First-principles data

formula & symmetry & system & functional & remark & result & measured \\
\hline
trigonal AlBNAs & P3m1, No. 156 & - & SevenNet-l3i5 (machine-learned potential) & doubtful: it includes the strain energy of another functional's geometry & formation energy from the elements -0.08 eV atom⁻¹ & - \\
PdAs2 & I4/mmm & +2.4% biaxial strain in the (001) plane, other dimensions held & LDA (VWN) & - & D(E) averaged from about 0.2 eV below to about 0.2 eV above E_F 0.426 states/eV per atom; average Fermi velocity 7.665 10⁵ m/s & - \\
rhombohedral CdTiN2 & R-3m, No. 166 & - & PET-OMat-S (machine-learned potential) & - & arithmetic mean of the Voigt and Reuss shear moduli 63.30 GPa; E_Hill 170.3 GPa; second-order elastic constant C11 360.8 GPa; second-order elastic constant C12 127.9 GPa; second-order elastic constant C13 99.00 GPa; second-order elastic constant C33 293.5 GPa & - \\
tetragonal ordered Sn0.25Ge0.75 & P-4m2, No. 115 & uniaxial [110] strain of +2%, laterally clamped & PBE & - & D(E) averaged from about 0.2 eV below to about 0.2 eV above E_F 0.057 states/eV per atom & - \\
kesterite CZTSe & - & uniaxial [001] strain of -1.5% & PBE & - & cell volume per atom 23.9 A^3/atom & unstrained Cu2ZnSnSe4 (I-42m): volume = 22.93 Å³/atom (diffraction) \\
cubic ordered Sc0.75Al0.25N & P-43m, No. 215 & uniaxial [110] strain of -1.5% & SevenNet-0+D3(BJ) (machine-learned potential) & - & cell volume per atom 13.2 A^3/atom & - \\
Ru2PtNi & P4/mmm & +2.4% uniaxial strain along [100] & PBEsol & - & D(E) averaged from about 0.2 eV below to about 0.2 eV above E_F 1.634 states/eV per atom; average Fermi velocity 3.091 10⁵ m/s; strain energy 6.730 meV per atom; σ_uniaxial (tensile > 0) 7.242 GPa & - \\
tin selenide & - & freestanding sheet, biaxially strained in plane by +2.4% & LDA & without LO-TO splitting & top zone-centre optical mode 206 cm⁻¹ & - \\
tetragonal ordered In0.25Ga0.75P & P-4m2, No. 115 & - & GW (G₀W₀@PBEsol) & - & calculated E_g (direct) 1.962 eV & - \\
3C-silicon carbide & F-43m, No. 216 & uniaxial [110] strain of +2% & LDA (VWN) & - & effective mass of electrons 0.30 m_0 & unstrained SiC (zincblende, F-43m): electron mass = 0.31 m_e \\
tetragonal palladium monosilicide & I4/mcm, No. 140 & - & LAK & doubtful: it includes the strain energy of another functional's geometry & energy relative to the Pnma phase 27.68 meV per atom & - \\
rhombohedral GeGa2Te4 & R-3m, No. 166 & at 4.5 gigapascals & rev-vdW-DF2 & - & cell volume per atom 24.6 A^3/atom & - \\